DFT results

compound & space group & system & functional & remark & work function [eV] & observed \\
\hline
Nb$_{2}$WRuN$_{3}$ & Imm2 & (100) face, 4.2 Å film & DFT-PBEsol & - & 3.62 & - \\
β-LiPb & - & (110) face, 12.4 Å film & r²SCAN+D3(BJ) & - & 3.78 & - \\
Ag3CuSn2 & Immm & (010) surface, 6.3 Å film & DFT-PBE & - & 4.11 & - \\
C54 TiSi2 & Fddd & (001) surface, 6.4 Å film & DFT-PBEsol & - & 3.85 & TiSi2 (Fddd): work function 3.95 eV \\
Mn3Ir & P63/mmc & (10-10) surface, 4.5 Å film & r²SCAN+rVV10 & doubtful & 5.09 & - \\
orthorhombic PtSi & - & (010) face, 3.6 Å film & DFT-PBEsol & - & 5.04 & PtSi (Pnma): work function 4.97 eV \\
NiFe & P$\bar{6}$m2 & (11$\bar{2}$0) face, 4.9 Å film & DFT-PBE & - & 3.75 & - \\
Y$_{2}$PtPdBi$_{2}$ & R3m & (11$\bar{2}$0) face, 7.0 Å film & DFT-PBEsol & doubtful & 3.77 & - \\
TaN & - & (11-20) film, about 9 Å thick, with W for the outermost Ta & DFT-HSE06 & doubtful: this k-mesh is coarse for a metal & 4.93 & - \\
Au & Im$\bar{3}$m & (110) face, 6.9 Å film & DFT-PBE & - & 5.17 & Au (fcc, Fm-3m): work function 5.37 eV ((110) face) \\
MnZnTe$_{2}$ & - & (10$\bar{1}$0)-oriented film, about 11 Å thick & DFT-PBE & - & 4.81 & - \\
MnP-type ZrTe & - & (010) face, 5.7 Å film & DFT-PBE & - & 3.76 & - \\